First-principles data

Within PBEsol, CeTeCl (P4/nmm, no. 129) is found to have an atomic volume of 26.3 Å3/atom.
Within PBEsol, IrRh2Co2Ni3 (Fmmm, no. 69) is found to have an atomic volume of 11.8 Å3/atom.
Within PBEsol, Sc6CuTeSe (P-6, no. 174) is found to have an atomic volume of 20.2 Å3/atom.
Y2TiMnGa2B (Cm) was studied in r2SCAN, where its atomic volume equals 19.1 Å3/atom.
ScIrSn (P-62m, no. 189) was studied in PBEsol, where its atomic volume equals 18.4 Å3/atom.
Within r2SCAN, YbFeGe (C2/m) (remark: doubtful) is found to have an atomic volume of 18.6 Å3/atom. In the lab, it shows a volume of 18.36 Å³/atom (diffraction).
Within SevenNet-0 (machine-learned potential), MgZr2Au3 (P4/mmm, no. 123) is found to have an atomic volume of 19.2 Å3/atom.
Fe2PtNi (I-4m2, no. 119) was studied in PBEsol, where its atomic volume equals 12.2 Å3/atom.